Computed values

Within DFT (PBE), Ag₂CuSn (P2₁/m, no. 11) (biaxial ε∥ = +2.4%, (001) plane) is found to have a volume of 18.1 Å³/atom.
Within non-SCC DFTB (tight binding), quartz (silica) (P3₂21, no. 154) (biaxial ε∥ = -1.2%, (0001) plane) is found to have a volume of 12.0 Å³/atom. As measured, unstrained SiO2 (P3121) has a volume of 12.58 Å³/atom (diffraction).
Within DFT (LDA), hexagonal zinc selenide is found to have a volume of 22.3 Å³/atom. Experiment gives ZnSe (P63mc) a volume of 22.39 Å³/atom (diffraction).
Within PET-OMat-S (machine-learned potential), double perovskite Ba₂CoWO₆ (biaxial ε∥ = +0.75%, (001) plane) is found to have a volume of 14.0 Å³/atom. Measurements on unstrained Ba2CoWO6 (Fm-3m) find a volume of 13.33 Å³/atom (diffraction).
Within PET-OMat-S (machine-learned potential), Li₂MnFeO₄ (P2, no. 3) (biaxial ε∥ = -1%, (001) plane) is found to have a volume of 9.4 Å³/atom.
Within DFT (PBEsol), Zr2Mo5CrN8 (P2/m) (+2.4% biaxial strain in the (001) plane) is found to have a volume of 10.4 Å³/atom.
Within rigid-ion Morse (force field), cubic STO (under 4 GPa pressure) is found to have a volume of 11.8 Å³/atom. Experiment gives SrTiO3 (Pm-3m) at ambient pressure a volume of 11.85 Å³/atom (diffraction).
In₄GaB₃N₈ (P3m1, no. 156) was studied in DFT (PBEsol), where its volume equals 11.2 Å³/atom.
Pt3Cd4 (C2/m) (-1.5% biaxial strain in the (001) plane) was studied in DFT (PBE), where its volume equals 20.8 Å³/atom.
MnFe₂ (C2/m, no. 12) was studied in PET-OMat-S (machine-learned potential), where its volume equals 11.2 Å³/atom.
Within SevenNet-l3i5 (machine-learned potential), ScAl₃O₆ (Pm, no. 6) is found to have a volume of 15.0 Å³/atom.
Within PET-MAD-S 1.6 (machine-learned potential), NaSn (P4/mmm, no. 123) is found to have a volume of 25.7 Å³/atom. When NaSn (I41/acd) is measured, the volume is 29.73 Å³/atom (diffraction).
wurtzite aluminum antimonide (P6₃mc, no. 186) (uniaxial strain ∥ [0001]: -1.5%) was studied in revPBE+D3(BJ), where its volume equals 28.2 Å³/atom. Experiment gives unstrained AlSb (F-43m) a volume of 28.86 Å³/atom (diffraction).
RbKS₃ (Cmc2₁, no. 36) was studied in DFT (LDA), where its volume equals 25.6 Å³/atom.
YAlN₂ (I4₁/amd, no. 141) was studied in PET-OMat-S (machine-learned potential), where its volume equals 12.0 Å³/atom.
Within DFT (PBEsol), FeNi₂Pt (Pmmm, no. 47) is found to have a volume of 11.9 Å³/atom.
InGa2P3 (P3m1) (-1% uniaxial strain along [0001]) was studied in DFT (PBEsol), where its volume equals 21.7 Å³/atom.
Within DFT (PBE), RuFe2Co (P4/mmm) is found to have a volume of 12.4 Å³/atom.
Within PET-MAD-S 1.6 (machine-learned potential), BePbAs₂ (R3m, no. 160) is found to have a volume of 23.8 Å³/atom.
Mg3H4O5 (P-3m1) (+2.4% uniaxial strain along [1-100]) was studied in PBE+D3(BJ), where its volume equals 8.3 Å³/atom.
Within PET-OMat-S (machine-learned potential), Ta₅C₆ (P6₃/mcm, no. 193) is found to have a volume of 12.0 Å³/atom.
Within DFT (PBE), YAgOS (I-4m2) is found to have a volume of 18.3 Å³/atom.
HfZrCN (P3m1, no. 156) (uniaxial strain ∥ [11̄00]: +1.2%) was studied in DFT (r2SCAN), where its volume equals 12.4 Å³/atom.
Within DFT (PBEsol), MgHgZnTe₃ (Imm2, no. 44) is found to have a volume of 31.9 Å³/atom.
ordered InP₀.₅As₀.₅ (R3m, no. 160) was studied in DFT (PBE), where its volume equals 28.0 Å³/atom.
InGa₇Se₄S₄ (Cm, no. 8) (uniaxial strain ∥ [010]: +1%) was studied in PBE+D3(BJ), where its volume equals 23.8 Å³/atom.
Within DFT (PBEsol), iridarsenite (iridium diarsenide) (P2₁/c, no. 14) is found to have a volume of 17.5 Å³/atom. In the lab, it shows a volume of 17.34 Å³/atom (diffraction).
Ti₂Ta₃N₅ (R3̄m, no. 166) (under 20 GPa pressure) was studied in DFT (PBEsol), where its volume equals 9.5 Å³/atom.
marcasite iron(II) disulfide (biaxial ε∥ = -1%, (001) plane) was studied in DFT (r2SCAN), where its volume equals 13.3 Å³/atom. Experimentally, unstrained FeS2 (Pnnm) has a volume of 13.61 Å³/atom (diffraction).
Within PBE+U, Zn₃BiFeO₆ (Cm, no. 8) is found to have a volume of 13.3 Å³/atom.
Li₃Te₄TaO₁₂ (P1, no. 1) (biaxial ε∥ = -1.5%, (001) plane) was studied in SevenNet-0 (machine-learned potential), where its volume equals 14.5 Å³/atom.
GaAl₂As₃ (Cm, no. 8) (Cm configuration, 39% heteroatomic pairs) was studied in DFT (PBE), where its volume equals 23.7 Å³/atom.